First-principles data

SnMgSSe, isolated sheet, in-plane strain: +2.25%, biaxial by r2SCAN → calculated minimum direct energy gap 1.871 eV
orthorhombic BeCd₂SSe₂ [Imm2], fixed BeZn₂SSe₂ cell by r2SCAN → calculated minimum direct energy gap 2.147 eV
monoclinic Sr₂AuAsO₆ [C2/m], biaxial ε∥ = -0.75%, (010) plane by HSE06 → calculated minimum direct energy gap 3.273 eV, hole effective mass (harmonic mean over directions) 2.862 m₀, total energy per atom referenced to zero strain 1.216 meV/atom, mean in-plane stress σ∥ (positive = tensile) -1.726 GPa
orthorhombic CsRbCu₂SSe [Amm2] by HSE06 → calculated minimum direct energy gap 2.659 eV
stannite Cu₂CdSnS₄ [I-42m], +1% [110] uniaxial strain, lateral dimensions fixed by AM05 (remark: doubtful: the gap is so narrow that the bands may be crossed or inverted) → calculated minimum direct energy gap 0.051 eV [measured: unstrained Cu2CdSnS4 (stannite, I-42m): band gap = 1.29 eV (direct)]
triclinic C₁₆H₁₀ZnN₄O₂ [P-1], uniaxial [100] strain of -2.4% by GAM → calculated minimum direct energy gap 2.569 eV
tetragonal CsRbK₂Sr₄Bi₄ [I4mm] by HSE06 → calculated minimum direct energy gap 1.250 eV, hole effective mass (harmonic mean over directions) 0.826 m₀, optical transition energy (median) 3.428 eV
trigonal K₃BiAs₆Se₁₂ [P-3], uniaxial [1-100] strain of +2% by vdW-DF-cx → calculated minimum direct energy gap 1.381 eV
monoclinic IrN₂ [P2₁/c], uniaxial [010] strain of -1% by HSE06 → calculated minimum direct energy gap 1.741 eV, hole effective mass (harmonic mean over directions) 0.388 m₀, total energy per atom referenced to zero strain 2.712 meV/atom, σ_uniaxial (tensile > 0) -9.338 GPa
rhombohedral MgZn₃STe₃ [R3m] by TPSSh → calculated minimum direct energy gap 1.461 eV
Cu4CdHgSn2Te8 [Amm2] by SCAN0 → calculated minimum direct energy gap 1.072 eV
scheelite-type CaMoO₄, pressure: 6 GPa by HSE06 → calculated minimum direct energy gap 5.008 eV [measured: CaMoO4 (tetragonal scheelite, I41/a) at ambient pressure: band gap = 3.79 eV (powder, UV-vis diffuse reflectance)]
tetragonal C₄H₈I₄Sn [P-42₁c], pressure: 1.5 GPa by HSE06+D3(BJ) → calculated minimum direct energy gap 4.100 eV
Al2TeSe [P3m1] by HSE06+D3 → calculated minimum direct energy gap 2.302 eV, Voigt–Reuss–Hill shear modulus 13.37 GPa, Hill-averaged Young's modulus 33.13 GPa, stiffness matrix element C11 82.70 GPa, stiffness matrix element C12 20.47 GPa, stiffness matrix element C13 5.04 GPa
C23H12F3NO6S4 [P-1] by DSH → calculated minimum direct energy gap 2.873 eV
trigonal KNaCu₂TeSe [P-3m1] by r2SCAN → calculated minimum direct energy gap 0.162 eV
Ag2Bi2ZrO4Se2 [I4/mmm] by HSE06+D3(BJ) → calculated minimum direct energy gap 1.984 eV
trigonal Sr₂Al₂Te₅ [P-3m1], fixed Ca₂Al₂Te₅ cell by HSE06+D3(BJ) → calculated minimum direct energy gap 1.058 eV
orthorhombic C₄H₆I₂N₂Zn [Cmcm] by RS-DDH → calculated minimum direct energy gap 6.703 eV
rhombohedral Li₂HCl [R-3m], biaxial ε∥ = +2%, (0001) plane by LDA → calculated minimum direct energy gap 3.719 eV
cubic La₂Sn₂O₇ [Fd-3m], shear strain of +2.25% between the [001] and [110] directions by HSE06 → calculated minimum direct energy gap 4.481 eV, total energy per atom referenced to zero strain 2.020 meV/atom, σ_shear 2.059 GPa [measured: unstrained La2Sn2O7 (pyrochlore, Fd-3m): band gap = 4.5 eV]
orthorhombic Ga₄AlP₂As₃ [Imm2], +2.4% (010) biaxial strain, out-of-plane dimension fixed by HSE06 → calculated minimum direct energy gap 1.619 eV, optical transition energy (median) 4.961 eV
LaLuO3 [Pnma] by HSE06@PBE (remark: doubtful: a single step from semilocal orbitals may not be sound here) → calculated minimum direct energy gap 7.502 eV [measured: optical gap = 5.6 eV (at an unstated temperature, on a single crystal)]
trigonal InSbSSe₂ [P3m1], +1% [11-20] uniaxial strain, lateral dimensions fixed by HSE06+D3(BJ) → calculated minimum direct energy gap 0.900 eV, hole effective mass (harmonic mean over directions) 0.538 m₀, optical transition energy (median) 3.690 eV
trigonal Ca₃Al₃Sn₂VO₁₄ [P321] by HSE06 → calculated minimum direct energy gap 3.301 eV
monoclinic C₄H₉Cl₂F₃O₃PSeSb [P2₁/c], fixed C₄H₉Cl₂F₃O₃PSSb cell by HISS+SOC → calculated minimum direct energy gap 4.960 eV, hole effective mass (harmonic mean over directions) 3.054 m₀
triclinic C₁₈H₁₅IF₃NO [P1] by DD-RSH-CAM → calculated minimum direct energy gap 6.175 eV
BeCd3S2Te2 [R3m] by HISS → calculated minimum direct energy gap 1.345 eV, hole effective mass (harmonic mean over directions) 0.337 m₀
triclinic Si₆CSn₄Ge [P1], biaxial ε∥ = -1.5%, (010) plane by HSE06 → calculated minimum direct energy gap 0.327 eV
B8 MgTe, uniaxial [1-100] strain of -0.5% by HSE06 → calculated minimum direct energy gap 2.784 eV, hole effective mass (harmonic mean over directions) 0.314 m₀, total energy per atom referenced to zero strain -0.088 meV/atom, σ_uniaxial (tensile > 0) -0.336 GPa [measured: unstrained MgTe (F-43m): band gap = 3.6 eV]
monoclinic C₂H₆Hg₂O₆Te₂ [C2/c], pressure: 6 GPa by HSE06+D3 → calculated minimum direct energy gap 2.890 eV, hole effective mass (harmonic mean over directions) 1.289 m₀
triclinic C₆H₈N₃O₅Re [P-1], pressure: 6 GPa by optB86b-vdW → calculated minimum direct energy gap 3.077 eV